First-principles data

| Compound | Symmetry | Case | Theory | Remark | Result | lab value |
|---|---|---|---|---|---|---|
| Rb2KVF6 | Fm-3m | -3.6% uniaxial strain along [111] | DFT (PBE) | - | calculated band gap 0.0 eV | - |
| cubic BaZrO3 | Pm-3m | +0.75% shear strain between [001] and [110] | optB88-vdW | - | energy relative to the unstrained cell 0.237 meV/atom; shear stress 0.656 GPa | - |
| osmium trioxide (OsO3) | Pm-3m | - | DFT (r2SCAN) | doubtful | density of states within about 0.2 eV of the Fermi level 0.358 states/eV per atom | - |
| Pd8Ge3Si | Pmm2 | - | LAK | - | calculated band gap 0.0 eV | - |
| RuIrGeSi | Pmn21 | - | SevenNet-0 (machine-learned potential) | - | volume 15 Å³ per atom | - |
| Fe2Co2PtNi intermetallic | P4mm | (001) biaxial strain, ε = -2.4% | EAM (force field) | - | energy relative to the unstrained cell 6.407 meV/atom; mean in-plane stress, positive in tension -3.530 GPa | - |
| Sn2SiGeO8 | Pmmm | (001) in-plane biaxial strain of +1%, no out-of-plane cell relaxation | HSE06@PBE | - | calculated band gap 2.7 eV | - |
| SnTiSi2O8 | Cmmm | - | MACE-MPA-0 (machine-learned potential) | - | lowest optical phonon at the zone centre (negative if imaginary) 156.2 cm⁻¹ | - |
| strontium zirconium ruthenium oxide (Sr2ZrRuO6) | P4/mmm | P4mm before relaxation | DFT (PBE) | - | formation energy -2.5 eV per atom | - |
| Li2V3TeO8 | P63mc | - | DFT (r2SCAN) | - | magnetic moment 0.0 μB per atom | - |
| Ga2CO | P3m1 | at 2.5 GPa | DFT (PBE) | - | lattice constant a 3.320 Å; lattice constant c 5.273 Å; density 5.524 g/cm³; mean distance to the nearest neighbour 1.980 Å; shortest distance from Ga to its first shell of neighbours 1.947 Å; longest distance from Ga to its first shell of neighbours 2.134 Å | - |
| KCoNiIn9 intermetallic | P-6m2 | (10-10) in-plane biaxial strain of +2.4%, no out-of-plane cell relaxation | DFT (PBEsol) | - | mean distance to the nearest neighbour 2.802 Å; shortest distance from In to its first shell of neighbours 2.518 Å; longest distance from In to its first shell of neighbours 3.270 Å | - |
| Ti3Hg intermetallic | Pm-3m | - | DFT-LDA | - | density of states at the Fermi level 1.083 states/eV per atom | - |
| Mn3FeCr2O8 | R-3m | - | DFT (r2SCAN) | - | magnetic moment 1.6 μB per atom | - |
| Au3Ag2In2Sn3 | Pm | at 1.5 GPa | DFT (r2SCAN) | - | lattice constant a 5.770 Å; lattice constant b 4.049 Å; lattice constant c 9.948 Å; density 10.41 g/cm³; mean distance to the nearest neighbour 2.845 Å; shortest distance from Sn to its first shell of neighbours 2.785 Å | - |
| Ge5SiN8 | R-3m | (0001) biaxial strain, ε = +3% | r²SCAN+rVV10 | doubtful: it includes the strain energy of another functional's geometry | energy relative to the unstrained cell 30.63 meV/atom | - |
| molybdenum phosphide (MoP) | P-6m2 | - | DFT (PBE) | - | density of states within about 0.2 eV of the Fermi level 0.407 states/eV per atom; mean Fermi velocity 6.005 10⁵ m/s | - |
| SrPbNd4O8 | Amm2 | +3% biaxial strain in the (010) plane, other dimensions held | hybrid DFT (HSE06) | - | largest spin moment on one atom 2.900 μB | - |
| GeSi3 | P3m1 | - | DFT (PBE) | without LO-TO splitting | highest zone-center phonon 481 cm⁻¹ | Si0.75Ge0.25 (diamond-type random alloy, Fd-3m): highest zone-centre phonon 502 cm⁻¹ (film, 300 K, Raman scattering) |
| tungsten molybdenum nitride (WMoN2) | P-3m1 | -4.5% [1-100] uniaxial strain | DFT (PBE) | - | density of states within about 0.2 eV of the Fermi level 0.468 states/eV per atom; mean Fermi velocity 7.003 10⁵ m/s; energy relative to the unstrained cell 34.57 meV/atom; uniaxial stress, positive in tension -24.19 GPa | - |
| copper zinc oxide (CuZnO2) | P4/nmm | - | SCAN | - | density of states within about 0.2 eV of the Fermi level 0.298 states/eV per atom | - |
| rubidium vanadium tungsten oxide (Rb2VW5O18) | Cmmm | - | PBE+U | - | volume 14 Å³ per atom | - |
| In2TeSe | - | 2D sheet | DFT (PBEsol) | - | lowest optical phonon at the zone centre (negative if imaginary) 33.52 cm⁻¹ | - |
| W2MoS4Se2 | - | 2D sheet, biaxially strained in plane by -1.5% | DFT (PBEsol) | - | energy relative to the unstrained cell 7.570 meV/atom; mean in-plane stress, positive in tension -2.701 N/m | - |